Computed values

According to LDA, Fe7InN2 [Fm-3m] (compare: mixture) has a LDA equilibrium volume of 10.11 Å^3/atom, an E_f (LDA) of -0.112 eV/atom and a highest LDA on-site magnetic moment of 2.95 μ_B.

At the r²SCAN level, Zr2Co21B6 [Fm-3m] shows a V/N of 10.1 Å^3/atom. Measurements on Zr2Co21B6 (Fm-3m) find a volume of 10.26 Å³/atom (diffraction).

According to r²SCAN, the (131) face of Mg2Pd3Au [Cmmm] has a specific surface energy of 1.28 J/m2.

According to Boltzmann equation in the hybrid HSE06, with Na's mass set to 1, Na2ZrTe3 [C2/m] (temperature: 300, mass of: Na, mass: 1.0) has an average fractional linewidth Γ/ω at T = 300 K from the HSE06 phonon BTE with a fictitious mass for one atomic species of 12.81 %.